Crystal; Space group; Case; Method; Remark; Result; measured
RuNb2; No. 123; -; HISS; -; computed VBM–CBM gap 0.0 eV; -
Cu2AgNi; No. 10; -; DFT-HSE06; -; computed VBM–CBM gap 0.0 eV; -
IrYH6; No. 166; -; revTPSS; -; heat of formation -0.4 eV atom⁻¹; -
Cs2O; No. 136; -; PBEsol+D3(BJ); -; atomic volume 31 A^3/atom; Cs2O (R-3m): volume 33.10 Å³/atom (diffraction)
Ta4CN; C2/m; -; DFT-HSE06; -; computed VBM–CBM gap 0.0 eV; -
CdGaSbSe; R3m; -; PET-OMAD-S (machine-learned potential); -; softest optical mode frequency at q = 0 (negative if unstable) 38.10 cm^-1; -
BAl3N3P; No. 38; -; HISS; -; computed lowest direct band-gap energy E_dir 2.198 eV; -
Al3Ni2; Immm; -; DFT-r2SCAN; -; longest Al–neighbour distance in the first coordination sphere 3.083 Å; -
GaIn3AsSb3; No. 160; -; PET-OMat-S (machine-learned potential); -; "softest optical mode frequency at q = 0 (negative if unstable) 26.19 cm^-1; directionally averaged lattice thermal conductivity κL at 300 K 8.083 W/m·K; κL perpendicular to c at 300 K 8.563 W/m·K; Tr(κL)/3 at 300 K with zero isotopic mass variance 8.122 W/m·K"; -
ZnHg2MgS4; No. 121; -; PET-OMAD-S (machine-learned potential); -; atomic volume 23 A^3/atom; -
YPd; Cmcm; -; DFT-r2SCAN; -; atomic volume 22 A^3/atom; -
GaAl3Te6; No. 1; -; DFT-r2SCAN; -; computed VBM–CBM gap 0.8 eV; -
Li2MgPbSe4; I-4; -; DD-r²SCANH; -; computed lowest direct band-gap energy E_dir 2.306 eV; -
WGeSi; No. 107; -; MACE-MPA-0 (machine-learned potential); without LO-TO splitting; top zone-centre optical mode 302 cm^-1; -
CdNaPS4; No. 82; -; DFT-PBEsol; -; bulk modulus B 25 GPa; -
ZnInMg2Sr; No. 107; -; PET-OMAD-S (machine-learned potential); -; heat of formation -0.2 eV atom⁻¹; -
Sn7C; No. 25; -; DFT-r2SCAN; -; heat of formation 0.4 eV atom⁻¹; -
CaCd2As2; I4/mmm; -; r²SCAN+SOC; doubtful: it includes the strain energy of another functional's geometry; heat of formation -0.5 eV atom⁻¹; -
GeTe2; No. 14; at 6 GPa; rVV10; -; softest optical mode frequency at q = 0 (negative if unstable) 16.63 cm^-1; -
V2InLuO8; No. 119; -; r²SCAN+D3(BJ)-ATM; -; atomic volume 12 A^3/atom; -
SnGaAlMgAs4; No. 82; -; TM; -; me* 0.09 m0; -
Mo2WSe2Te4; No. 187; -1.5% biaxial strain in the (0001) plane; r²SCAN+rVV10; -; (0001) out-of-plane strain 0.634 %; -
Cu6ZrSc; No. 123; -; DFT-r2SCAN; -; atomic volume 15 A^3/atom; -
Ga2AlCo2; No. 164; -; DFT-PBEsol; -; "mean density of states in a window of roughly ±0.2 eV centred on EF 0.800 states/eV per atom; Hill-averaged shear modulus GH 76.84 GPa; polycrystalline Young's modulus (Hill) 197.6 GPa; elastic stiffness constant C11 256.0 GPa; elastic stiffness constant C12 108.1 GPa; elastic stiffness constant C13 78.65 GPa"; -